pyrochlore Lu2Ti2O7 (space group Fd-3m) (+1% biaxial strain in the (001) plane) was studied in DFT (PBEsol), where its volume equals 11.4 Å³/atom. Within Stillinger-Weber (force field), ordered Hg$_{0.2}$Zn$_{0.8}$Te (space group R3m) is found to have a volume of 29.4 Å³/atom. In4GaP2Sb3 (space group R3m) (+1.6% biaxial strain in the (0001) plane) was studied in DFT (PBEsol), where its volume equals 30.2 Å³/atom. zinc-blende manganese telluride was studied in HSE06 hybrid DFT, where its volume equals 33.1 Å³/atom. Measurements on MnTe (P63/mmc) find a volume of 25.20 Å³/atom (diffraction). tetragonal Ru$_{2}$Ge$_{3}$ (+3% equibiaxial strain in (001)) was studied in DFT (PBEsol), where its volume equals 15.6 Å³/atom. Measurements on unstrained Ru2Ge3 (P-4c2) find a volume of 14.76 Å³/atom (diffraction). NaLi5H4At2 (space group C222) was studied in r2SCAN+D3(BJ)-ATM, where its volume equals 15.7 Å³/atom. Within r2SCAN+rVV10, Sn$_{2}$PtS$_{3}$Se$_{3}$ (space group P3m1) (uniaxial strain ε = -2.4% along [0001]) is found to have a volume of 22.6 Å³/atom. YCuGa$_{5}$ (space group P4/mmm) was studied in DFT-LDA, where its volume equals 17.0 Å³/atom. ordered Hf$_{0.75}$Ti$_{0.25}$C (space group Pmmm) was studied in PET-OMat-S (machine-learned potential), where its volume equals 12.0 Å³/atom. InGa$_{2}$N$_{3}$ (space group Imm2) (at 5 GPa) was studied in GFN1-xTB (tight binding), where its volume equals 13.4 Å³/atom. Within AM05, LiAgSc$_{2}$S$_{4}$ (space group I$\bar{4}$) is found to have a volume of 23.1 Å³/atom. Within HSEsol, SrCaZnGa (space group F-43m) is found to have a volume of 26.4 Å³/atom. Ti3Co2In3 (space group P-62m) was studied in DFT (PBEsol), where its volume equals 16.1 Å³/atom. Within PBE0, GaPSSe$_{3}$ (space group P1) is found to have a volume of 26.1 Å³/atom. Within DFT (PBEsol), GeO$_{2}$ (germanium dioxide) (space group I4$_{1}$/amd) is found to have a volume of 10.5 Å³/atom. In the lab, GeO2 (P42/mnm) shows a volume of 9.26 Å³/atom (diffraction). Ba$_{2}$Li$_{2}$CoO$_{2}$Se$_{2}$ (space group I4/mmm) was studied in DFT (PBEsol), where its volume equals 18.1 Å³/atom. CaLaPdCu (space group F$\bar{4}$3m) was studied in DFT (PBEsol), where its volume equals 22.3 Å³/atom. Within HSE06 hybrid DFT, Ca$_{4}$BiSe$_{2}$I (space group I4/mmm) is found to have a volume of 30.5 Å³/atom. Within r2SCAN+SOC, ZnAu (space group R$\bar{3}$m) (superlattice with 1/1 periodicity) is found to have a volume of 15.8 Å³/atom. Experimentally, ZnAu (Pm-3m) has a volume of 15.58 Å³/atom (diffraction). Within PET-OMAD-S (machine-learned potential), ordered LiMg$_{0.5}$Cd$_{0.5}$ (space group Fm$\bar{3}$m) is found to have a volume of 18.0 Å³/atom. BiTaSe$_{4}$ (space group I4$_{1}$/a) was studied in MACE-MPA-0 (machine-learned potential), where its volume equals 28.7 Å³/atom. Within r2SCAN-L, SrAgSi$_{3}$ (space group I4mm) is found to have a volume of 19.9 Å³/atom. La$_{2}$InFeO$_{6}$ (space group R$\bar{3}$) was studied in r2SCAN+rVV10 (remark: not the ground state), where its volume equals 13.0 Å³/atom. Nb$_{2}$SnS$_{6}$ (space group P$\bar{3}$m1) was studied in rVV10, where its volume equals 21.1 Å³/atom.